Simulation summary

Within r²SCAN, delta-AuSn (+3% equibiaxial strain in (10-10)) is found to have a volume of 23.5 Å³ per atom. In the lab, unstrained AuSn (P63/mmc) shows a volume of 22.35 Å³/atom (diffraction). Within GGA-PBE, Sc3InYN5 (space group R3m, No. 160) is found to have a volume of 12.5 Å³ per atom. Sr2Hf7O16 (space group R-3, No. 148) was studied in MACE-MPA-0 (machine-learned potential), where its volume equals 12.7 Å³ per atom. Within PET-MAD-S 1.6+D3(BJ) (machine-learned potential), Pb2SnTiO6 (space group P4/mmm, No. 123) is found to have a volume of 12.8 Å³ per atom. HgCd2S2Se (space group P3m1, No. 156) (-0.8% equibiaxial strain in (0001)) was studied in PET-OMat-S (machine-learned potential), where its volume equals 27.4 Å³ per atom. Within r2SCAN+D4, trigonal Se (space group P3221) (remark: doubtful: it relaxed to a cell whose proportions differ from the given one's by over 8%) is found to have a volume of 27.4 Å³ per atom. In the lab, Se (P3221) shows a volume of 27.26 Å³/atom (diffraction). tetragonal YOF (space group P4/nmm) was studied in r²SCAN, where its volume equals 13.4 Å³ per atom. As measured, YOF (R-3m) has a volume of 13.10 Å³/atom (diffraction). In2GaAs3 (space group P3m1, No. 156) was studied in PET-OMat-S (machine-learned potential), where its volume equals 27.7 Å³ per atom. Within SevenNet-l3i5 (machine-learned potential), ScLuBiAlO6 (space group R3, No. 146) is found to have a volume of 12.4 Å³ per atom. ordered GaTe0.5Se0.5 (space group P-6m2, No. 187) was studied in PBE+D3(BJ), where its volume equals 27.3 Å³ per atom. Within RPBE, Ca3CTe (space group Pm-3m) (-1.5% uniaxial strain along [001]) is found to have a volume of 26.1 Å³ per atom. Ce2RuFeSi2 (space group P-4m2, No. 115) was studied in PET-OMat-S (machine-learned potential), where its volume equals 19.1 Å³ per atom. Within GGA-PBE, ferroselite (FeSe2) (remark: doubtful) is found to have a volume of 16.6 Å³ per atom. In experiments on FeSe2 (Pnnm), the volume is 16.51 Å³/atom (148 K, diffraction). infinite-layer CaCoO2 (space group P4/mmm, No. 123) (under uniaxial strain of +2% in the [100] direction) was studied in rigid-ion Morse (force field), where its volume equals 12.3 Å³ per atom. Within MACE-MPA-0 (machine-learned potential), ReSTe (space group F-43m) is found to have a volume of 21.9 Å³ per atom. Experiment gives it a volume of 21.11 Å³/atom (296 K, diffraction). ordered Si0.5Ge0.5 (space group Pmma, No. 51) (-2% equibiaxial strain in (100)) was studied in GGA-PBE, where its volume equals 21.4 Å³ per atom.